Computed values

O4 Ta1 Y1 [P4/nbm, no. 125] / HISS / calculated E_g (direct): 6.855 eV [experiment: O4 Ta1 Y1 (C2/c): band gap = 5.0 eV (transmittance)]
Ga1 S4 Sb3 Te2 [Cm, no. 8] / HISS / DOS near E_F (about ±0.2 eV): 0.217 states/eV per atom
Bi1 O12 Y6 [R-3, no. 148], [0001] axis strained uniaxially by -0.8% / GGA-PBEsol / DOS near E_F (about ±0.4 eV): 0.574 states/eV per atom / strain-induced change in total energy: 0.562 meV/atom / uniaxial stress (tension positive): -1.659 GPa
H6 Rh1 Sc1 [R-3m, no. 166] / PET-OMAD-S (machine-learned potential) / formation energy from the elements: -0.32 eV per atom
In2CdF4 [I4/mmm], +2.4% biaxial strain in the (001) plane / LDA / calculated bandgap energy: 1.11 eV
Au2 In1 Pd1 [Fm-3m, no. 225] / PBEsol+DMFT / max. long-lived d moment (PM state): 0.015 μB / largest unscreened (instantaneous) d-shell local moment: 0.650 μB / quasi-particle mass in units of the bare band mass: 1.012
Cs2 I2 K2 O1 [I4/mmm, no. 139] / GGA-PBEsol / incompressibility: 12 GPa
In2 Te5 [I4/m, no. 87], (001) biaxial strain, ε = -4.5% / HSE06 / calculated bandgap energy: 1.22 eV
YNi3Al2 [Cmmm] / GGA-PBEsol / electron-phonon resistivity at 300 K: 16.2 μΩ cm
FePtNi10 [C2/m], -2.4% uniaxial strain along [010], other dimensions held / HSE06 / calculated bandgap energy: 0.00 eV
Cr5 Pb1 [Cmmm, no. 65] / GGA-PBEsol (remark: doubtful) / lowest ω_opt(Γ) (< 0 if imaginary): 71.73 cm⁻¹
S2 Se1 Sr2 [C2/m, no. 12] / GGA-PBEsol (remark: without LO-TO splitting) / highest phonon wavenumber at q = 0 (without LO–TO splitting): 259 cm⁻¹
MoBr3 [C2/m] / LC-ωPBE / maximum local spin moment: 2.464 μB
LaScZn2 [P4/mmm] / HSE06 / volume per atom: 22.7 Å^3/atom
K2 Li2 Te4 Ti1 [C222, no. 21] / GGA-PBEsol / volume per atom: 31.7 Å^3/atom
Pb5 S2 Se2 Te1 [R3m, no. 160], [0001] axis strained uniaxially by -2% / r2SCAN+rVV10 / calculated bandgap energy: 0.48 eV
Ga1 Mo1 Zn2 [P4/mmm, no. 123] / GGA-PBEsol / directionally averaged resistivity–mean free path product: 12.02 10⁻¹⁶ Ω m² / resistivity–mean free path product in the basal plane: 10.14 10⁻¹⁶ Ω m² / ρ_0λ along c: 19.11 10⁻¹⁶ Ω m² / Poisson's ratio (Hill): 0.324
Mg1 O1 Se1 [P213, no. 198] / GGA-PBEsol / volume per atom: 14.7 Å^3/atom
Br2 O2 Sr2 Zn1 [C2/m, no. 12], in the Sr2ZnO2I2 lattice / r²SCAN / lowest ω_opt(Γ) (< 0 if imaginary): 20.87 cm⁻¹ / average electronic part of the relative permittivity: 3.259 / polarization-averaged long-wavelength refractive index: 1.805
Al1 B1 N2 [Pm, no. 6], (100) biaxial strain, ε = -1.5% / LDA / strain-induced change in total energy: 4.477 meV/atom / mean in-plane stress σ_∥ (positive = tensile): -5.133 GPa
Te1 Zn1 [P6422, no. 181] / DD-r2SCANH / calculated E_g (direct): 1.381 eV [experiment: Te1 Zn1 (sphalerite, F-43m): band gap = 2.2 eV]
Ge2 Ru2 Y1 [I4/mmm, no. 139], in the CaRu2Ge2 lattice / GGA-PBEsol / ρ_0λ along c: 9.678 10⁻¹⁶ Ω m²
Ag2 O1 [Cmcm, no. 63] / GGA-PBEsol / max. Γ phonon freq. (computed cell): 490.4 cm⁻¹
Al3 B1 Ga1 P5 [R3m, no. 160], (0001) biaxial strain, ε = -2% / r2SCAN+rVV10 / strain-induced change in total energy: 9.994 meV/atom / mean in-plane stress σ_∥ (positive = tensile): -4.410 GPa